Simulation summary

Compound & Space group & Case & Functional & Remark & Result & experiment \\
\hline
Al₂NAs & P4̄m2 & - & GGA-PBEsol & - & theoretical density 3.812 g/cc; avg. NN distance r_NN 2.078 Å; lattice parameter a 3.487 Å; c lattice constant 5.118 Å; average N-site bond length (4 nearest neighbors) 1.973 Å & - \\
CsCdF₃ (cesium cadmium fluoride) & Pm3̄m & - & DFT-LDA & - & theoretical density 5.989 g/cc; avg. NN distance r_NN 2.369 Å; lattice parameter a 4.376 Å; average Cd-site bond length (6 nearest neighbors) 2.188 Å & density 5.639 g/cm³ (perovskite (cubic), 298 K, X-ray), a = 4.47 Å \\
CdO & P63mc & - & GGA-PBE & - & theoretical density 6.302 g/cc; avg. NN distance r_NN 2.222 Å; lattice parameter a 3.641 Å; c lattice constant 17.69 Å; average Cd-site bond length (4 nearest neighbors) 2.223 Å & CdO (cubic, Fm-3m): density 8150 kg/m³ (298 K) \\
PdSi (palladium monosilicide) & P2₁3 & - & GGA-PBEsol & - & theoretical density 7.928 g/cc; avg. NN distance r_NN 2.561 Å; lattice parameter a 4.830 Å; average Pd-site bond length (7 nearest neighbors) 2.584 Å & PdSi (Pnma): density 7.69 g/cm³ \\
Cd2SnSiO6 & Fm-3m & - & GGA-PBEsol & - & theoretical density 7.173 g/cc; avg. NN distance r_NN 1.979 Å; lattice parameter a 7.566 Å; average Sn-site bond length (6 nearest neighbors) 2.007 Å & - \\
Au₄Cu & R3̄m & - & GGA-PBE & - & theoretical density 16.72 g/cc; avg. NN distance r_NN 2.775 Å; lattice parameter a 2.892 Å; c lattice constant 35.02 Å; average Cu-site bond length (12 nearest neighbors) 2.795 Å & - \\
Mo₂VN₃ & P6̄ & - & GGA-PBEsol & - & theoretical density 7.845 g/cc; avg. NN distance r_NN 2.000 Å; lattice parameter a 5.026 Å; c lattice constant 2.757 Å; Mo-site bond distance averaged over the first neighbor shell 2.055 Å & - \\
AgMn₂InTe₄ & I4̄2m & - & GGA-PBE & - & theoretical density 5.394 g/cc; avg. NN distance r_NN 2.735 Å; lattice parameter a 6.403 Å; c lattice constant 12.66 Å; average Ag-site bond length (4 nearest neighbors) 2.801 Å & - \\
LiKTa2O6 & R3 & - & GGA-PBE & - & theoretical density 6.493 g/cc; avg. NN distance r_NN 2.025 Å; lattice parameter a 5.629 Å; c lattice constant 14.09 Å; average K-site bond length (3 nearest neighbors) 2.759 Å & - \\
V₂S₅ (divanadium pentasulfide) & I4/mmm & - & r²SCAN & - & theoretical density 2.153 g/cc; avg. NN distance r_NN 2.194 Å; lattice parameter a 6.111 Å; c lattice constant 10.83 Å; average S-site bond length (2 nearest neighbors) 2.215 Å & V2S5 (phase not stated): density 3 g/cm³ (288 to 298 K) \\
zinc-blende cuprous chloride & F4̄3m & starting from the R3m structure & GGA-PBEsol & - & theoretical density 4.450 g/cc; avg. NN distance r_NN 2.289 Å; lattice parameter a 5.287 Å; shortest Cu–X distance (X any atom) 2.289 Å & density 4.134 g/cm³ (nantokite, X-ray density), a = 5.42 Å (ZnS type) \\
HgSe (mercuric selenide) & P6₃/mmc & - & PBE+D3(BJ) & - & theoretical density 9.786 g/cc; avg. NN distance r_NN 2.876 Å; lattice parameter a 3.981 Å; c lattice constant 6.913 Å; shortest Hg–X distance (X any atom) 2.876 Å & HgSe (sphalerite, F-43m): density 8.25 g/cm³ \\
niobium tin carbide MAX phase & - & - & GGA-PBEsol & - & theoretical density 8.451 g/cc; avg. NN distance r_NN 2.380 Å; lattice parameter a 3.232 Å; c lattice constant 13.75 Å; average Sn-site bond length (12 nearest neighbors) 3.097 Å & density 8.4 g/cm³, a = 3.243, c = 13.774 Å (293 K, powder XRD) \\
In₂TeP & Imma & - & r²SCAN & - & theoretical density 5.773 g/cc; avg. NN distance r_NN 2.764 Å; lattice parameter a 6.971 Å; b-axis lattice constant 7.133 Å; c lattice constant 8.982 Å; average P-site bond length (2 nearest neighbors) 2.690 Å & - \\
V2S3Te & Imm2 & - & PBE+D3(BJ) & - & theoretical density 4.980 g/cc; avg. NN distance r_NN 2.387 Å; lattice parameter a 3.133 Å; b-axis lattice constant 24.75 Å; c lattice constant 5.602 Å; average V-site bond length (6 nearest neighbors) 2.429 Å & - \\
BaGd & Pm-3m & -1% biaxial strain in the (001) plane & DFT-LDA & - & theoretical density 6.281 g/cc; avg. NN distance r_NN 3.700 Å; d_min(Gd–first shell) 3.700 Å; maximum first-shell bond length around gadolinium 3.700 Å; ε_zz (z normal to the (001) plane) 2.866 % & - \\
TaTiCN & R3m & - & DFT-LDA & - & theoretical density 10.52 g/cc; avg. NN distance r_NN 2.138 Å; lattice parameter a 3.049 Å; c lattice constant 14.98 Å; average Ti-site bond length (6 nearest neighbors) 2.141 Å & - \\
CdFeSeTe & R3m & - & GGA-PBEsol & not the ground state & theoretical density 5.812 g/cc; avg. NN distance r_NN 2.530 Å; lattice parameter a 4.201 Å; c lattice constant 21.02 Å; average Fe-site bond length (4 nearest neighbors) 2.495 Å & - \\
Al₃InP₄ & Amm2 & Ima2 ordered phase & GGA-PBE & - & theoretical density 2.999 g/cc; avg. NN distance r_NN 2.402 Å; lattice parameter a 3.968 Å; b-axis lattice constant 7.943 Å; c lattice constant 11.23 Å & - \\
Fe₂PtPd & Pmmm & - & GGA-PBEsol & - & theoretical density 12.88 g/cc; avg. NN distance r_NN 2.648 Å; lattice parameter a 2.679 Å; b-axis lattice constant 3.708 Å; c lattice constant 5.362 Å; average Pd-site bond length (12 nearest neighbors) 2.665 Å & - \\
AuSbCl2I2 & P3m1 & - & PBE+D3(BJ) & - & theoretical density 6.054 g/cc; avg. NN distance r_NN 2.878 Å; lattice parameter a 4.338 Å; c lattice constant 10.83 Å; average Au-site bond length (6 nearest neighbors) 2.883 Å & - \\
HfSi₃C₂Ge₂ & P3m1 & - & GGA-PBE & - & theoretical density 5.987 g/cc; avg. NN distance r_NN 2.144 Å; lattice parameter a 3.130 Å; c lattice constant 14.12 Å; average Hf-site bond length (10 nearest neighbors) 3.004 Å & - \\
YAlIn₂N₄ & Pmm2 & - & r²SCAN & - & theoretical density 6.815 g/cc; avg. NN distance r_NN 2.225 Å; lattice parameter a 3.241 Å; b-axis lattice constant 4.651 Å; c lattice constant 6.492 Å; average In-site bond length (6 nearest neighbors) 2.343 Å & - \\
YGe₂InTe₅ & P3m1 & - & rev-vdW-DF2 & - & theoretical density 6.044 g/cc; avg. NN distance r_NN 2.955 Å; lattice parameter a 4.275 Å; c lattice constant 17.13 Å; average Y-site bond length (6 nearest neighbors) 3.077 Å & - \\
InB₃N₂P₂ & Pmm2 & - & PBE+D3(BJ) & - & theoretical density 3.631 g/cc; avg. NN distance r_NN 1.642 Å; lattice parameter a 3.156 Å; b-axis lattice constant 6.112 Å; c lattice constant 5.624 Å; average In-site bond length (2 nearest neighbors) 1.950 Å & - \\
GaB₃N₂P₂ & P3m1 & - & PBE+D3(BJ) & - & theoretical density 3.416 g/cc; avg. NN distance r_NN 1.827 Å; lattice parameter a 2.558 Å; c lattice constant 16.48 Å; Ga-site bond distance averaged over the first neighbor shell 2.164 Å & - \\
PtTa₄C₄Sn & P3m1 & - & r²SCAN & - & theoretical density 11.38 g/cc; avg. NN distance r_NN 2.145 Å; lattice parameter a 3.590 Å; c lattice constant 14.20 Å; average Pt-site bond length (4 nearest neighbors) 2.566 Å & - \\
LiAsF6 & R-3 & -1.6% biaxial strain in the (0001) plane & r²SCAN & doubtful: the pseudopotential, basis or grid may have caused an error & theoretical density 3.704 g/cc & - \\
Zr2TiS6 & P-3m1 & - & GGA-PBE & - & theoretical density 4.205 g/cc; avg. NN distance r_NN 2.527 Å; lattice parameter a 4.673 Å; c lattice constant 8.827 Å; S-site bond distance averaged over the first neighbor shell 2.898 Å & - \\
In4GaPSb4 & Cm & - & r²SCAN & - & theoretical density 5.477 g/cc; avg. NN distance r_NN 2.659 Å; lattice parameter a 14.83 Å; b-axis lattice constant 4.481 Å; c lattice constant 10.96 Å; interaxial angle β in the conventional cell 119.3 degrees & - \\
TiGaAl₂Sb₄ & P4̄m2 & - & GGA-PBE & - & theoretical density 4.465 g/cc; avg. NN distance r_NN 2.702 Å; lattice parameter a 4.390 Å; c lattice constant 12.71 Å; average Ti-site bond length (4 nearest neighbors) 2.749 Å & - \\
MnFe₂PtGe₂ & P3m1 & - & GGA-PBEsol & - & theoretical density 10.69 g/cc; avg. NN distance r_NN 2.411 Å; lattice parameter a 4.165 Å; c lattice constant 5.243 Å; average Pt-site bond length (11 nearest neighbors) 2.656 Å & - \\